Simulation summary

Formula  Symmetry  Case  Method  Remark  Result  experiment
Ca2CdSeO6  #146  cell parameters taken from Ca2CdTeO6  DFT (LDA)  -  calculated minimum direct band gap 1.286 eV  -
Cd2HgSTe2  P3m1  -  DFT-HSE06  -  calculated minimum direct band gap 0.433 eV  -
CdZn3Se4  P-4m2  -1.5% biaxial strain in the (110) plane  PBEsol+U  -  calculated minimum direct band gap 1.166 eV  CdZn3Se4 (alloy, F-43m): band gap 2.46 eV (film, 15 K, photoluminescence)
AgIn2PS2  I-4m2  -  GW (G0W0@r²SCAN)  -  calculated minimum direct band gap 1.023 eV  -
MnSiO3  #148  ε_biax = +1.6% in the (0001) plane  OFR2  -  calculated minimum direct band gap 2.735 eV  -
Tl2Te  #164  -  DFT-HSE06  -  calculated minimum direct band gap 0.877 eV  -
Na4ZnAs2  R-3m  -2.4% biaxial strain in the (0001) plane  DFT-r2SCAN  -  calculated minimum direct band gap 1.153 eV  -
InGaB3P5  #8  cell parameters taken from InGaB3As5  DFT-r2SCAN  -  calculated minimum direct band gap 0.955 eV  -
chalcopyrite CuAlSe2  #122  -  ωB97X  -  calculated minimum direct band gap 6.785 eV  band gap 2.6 eV
K2ZnPbO4  #10  -  HISS+SOC  -  calculated minimum direct band gap 3.782 eV; hole effective mass (harmonic mean over directions) 1.284 m_0; modulus of rigidity (Hill average) 43.92 GPa; modulus of elasticity (Hill average) 115.0 GPa; polycrystalline Poisson's ratio ν (Hill average) 0.309; polycrystalline longitudinal elastic wave velocity v_l 5.069 km/s  -
InGaO3 II  -  under +2.25% shear between [0001] and [11-20]  DFT-r2SCAN  -  calculated minimum direct band gap 2.448 eV  unstrained InGaO3 (β-Ga2O3 type, C2/m): band gap 3.3 eV (approximate)
Ba2STe  P4/mmm  -  LDA (VWN)  -  calculated minimum direct band gap 1.639 eV  -
PtCuSbS2  #36  -  DFT-HSE06  doubtful  calculated minimum direct band gap 1.043 eV  -
Mg3Cd3S4Se2  #99  -  HSE12  -  calculated minimum direct band gap 2.442 eV  -
AlSiS3  #162  cell parameters taken from InSiS3  HSE06+D3  -  calculated minimum direct band gap 3.258 eV  -
InAl2NP2  Imm2  at 8 GPa  MN15  -  calculated minimum direct band gap 3.489 eV  -